First-principles data

Formula; Symmetry; System; Theory; Result; observed
antifluorite Li2Se; -; -; PBE+D3; formation energy from the elements -1.32 eV atom⁻¹; formation enthalpy = -401.8 kJ/mol
MoF5; C2/m; -; rVV10; formation energy from the elements -2.59 eV atom⁻¹; formation enthalpy = -1387 kJ/mol (alkaline hydrolysis calorimetry)
Ni2TiSn; Fm-3m; -; MACE-MPA-0 (a learned potential that was trained on PBE), at its own relaxed structure and not DFT's; formation energy from the elements -0.43 eV atom⁻¹; formation enthalpy = -187 kJ/mol (298 K, direct reaction calorimetry)
AlB2-type ScB2; P6/mmm; -; BEEF-vdW; "length of lattice vector a 3.139 Å; cell length c 3.520 Å"; a = 3.146, c = 3.518 Å (hexagonal)
tetragonal Na3PS4; P-42_1c; -; r²SCAN+D3; formation energy from the elements -1.08 eV atom⁻¹; -
hcp Dy; -; -; r²SCAN+D3; volume per atom 31.5 Å^3/atom; volume = 31.52 Å³/atom (diffraction)
rock-salt LaN; Fm-3m; -; revPBE; volume per atom 19.0 Å^3/atom; volume = 18.62 Å³/atom (diffraction)
B20 CoSi; P2_13; -; revPBE; formation energy from the elements -0.56 eV atom⁻¹; formation enthalpy = -95 kJ/mol (give or take 0.021, at 298 K, by Knudsen effusion mass spectrometry)
CrF2; P2_1/c; -; DFT-LDA; "length of lattice vector a 3.518 Å; b 4.489 Å; cell length c 5.361 Å; unit-cell angle β 120.97 deg"; a = 3.505 Å (diffraction cell quoted from ICSD 31827, on the paper's own axes)
monoclinic NiP2; -; on the r2SCAN structure; GLLB-SC; calculated bandgap 0.89 eV; band gap = 0.5 eV (monoclinic, polycrystal, thermal gap extrapolated to 0 K, resistivity vs temperature)
Mn2O3; Pbca; -; revTPSS; formation energy from the elements -1.68 eV atom⁻¹; formation enthalpy = -958 kJ/mol (orthorhombic)
Mg2Si; Fm-3m; -; DFT (PBEsol); volume per atom 21.1 Å^3/atom; volume = 21.22 Å³/atom (diffraction)